Calculated properties

## LaRuOsSi2 (space group I-4m2)
r²SCAN results
mean energy of a set of vacancies: 3.01 eV

## rhombohedral UCo2Ni3 (space group #160)
r²SCAN results
density: 11.43 g/cm³
energy above competing phases: 44 meV/atom
cohesive energy: 4.93 eV/atom
states at Fermi level: 0.58 per eV per atom

## triclinic CdGe2O5 (space group #2)
r²SCAN results
shear modulus: 64 GPa
Young's modulus: 167 GPa

## monoclinic Tl4ScIn3S8 (space group #9)
r²SCAN results
bulk modulus: 28 GPa

## SbO2(OH) (space group P-1), (001) surface
r2SCAN+D4 results
surface energy: 0.29 J/m²

## rhombohedral NaNdSe2 (space group #166)
r2SCAN+rVV10 results
remark: 4f moments left out
net moment: 0.00 μB per atom

## Cs3Ag3Sb2 (space group R-3m), (0001) surface
r2SCAN+rVV10 results
ionization potential: 2.71 eV

## trigonal Zr30BeIn4CBi18 (space group #157), (10-11)-oriented surface
r²SCAN results
surface energy: 1.20 J/m²

## tetragonal FeNiSi4 (space group #123)
r²SCAN results
net moment: 0.00 μB per atom

## Nb9As4S8 (space group P-62m), (0001) surface
r²SCAN results
work function: 5.73 eV

## RaSiSe3 (space group Pnma), (001) surface
r²SCAN results
ionization potential: 5.11 eV

## tetragonal AcCuSb2 (space group #139), (105)-oriented surface
r2SCAN+rVV10 results
surface energy: 0.89 J/m²

## rhombohedral RbSbO3 (space group #148)
HSE results
calculated band gap: 4.56 eV

## BaZrO3 (space group Imma)
r²SCAN results
volume: 14.9 Å³ per atom
measured: BaZrO3 (Pm-3m): volume = 14.73 Å³/atom (diffraction)

## tetragonal Fe3Pt (space group #123)
r²SCAN results
volume: 12.9 Å³ per atom
measured: Fe3Pt (Pm-3m): volume = 14.49 Å³/atom (diffraction)

## Sr5Y2Pd17 (space group Cmm2)
r²SCAN results
shear modulus: 34 GPa
Young's modulus: 92 GPa

## Heusler YCu2In (space group #225)
r²SCAN results
energy of formation: -0.36 eV per atom

## orthorhombic RbAu(OH)4 (space group #38)
r²SCAN results
volume: 11.9 Å³ per atom

## cubic CuZn4S4Cl (space group #198)
r2SCAN+rVV10 results
volume: 19.6 Å³ per atom

## trigonal ordered Ge0.5Si0.5O2 (space group #152)
r2SCAN+rVV10 results
bulk modulus: 46 GPa

## monoclinic ordered W0.5Mo0.5O3 (space group #14)
r²SCAN results
electronic permittivity by r2SCAN: 5.25

## orthorhombic BaGeSe2 (space group #57)
r²SCAN results
bulk modulus: 25 GPa

## rhombohedral K5Cr8S16 (space group #166)
r²SCAN results
mean surface energy of the equilibrium shape: 0.25 J/m²
share of the equilibrium shape on its main form of face: 48 %
flatness of the equilibrium shape: 2.14
elongation of the equilibrium shape: 1
formation energy of a 5 nm particle: -1.035 eV per atom

## hexagonal Hf3GeN2 (space group #194)
HSE results
calculated band gap: 0.00 eV

## La4Ti3O12 (space group P21/c)
r²SCAN results
bulk modulus: 103 GPa

## trigonal NaCuMgTe2 (space group #156)
HSE06 with spin-orbit coupling results
calculated band gap: 1.73 eV

## double perovskite Sr2InTaO6
HSE results
net moment: 0.00 μB per atom

## Sr6As7N (space group P1)
r2SCAN+rVV10 results
energy of formation: -1.05 eV per atom

## HfNbO4 (space group P21/c), no spin
r²SCAN results
density: 7.76 g/cm³
cohesive energy: 7.28 eV/atom

## Ti2Ru4SnGe (space group P4/mmm)
the study of doping limits (r2SCAN, against HSE06's band edges) results
p-type doping limit above the valence-band top: -1.96 eV
n-type doping limit below the conduction-band bottom: 0.35 eV

## cubic ZrV26 (space group #229)
r²SCAN results
energy of formation: 0.01 eV per atom

## rhombohedral Ho3Pt2 (space group #148), (2-1-16)-oriented surface
r²SCAN results
surface energy: 1.17 J/m²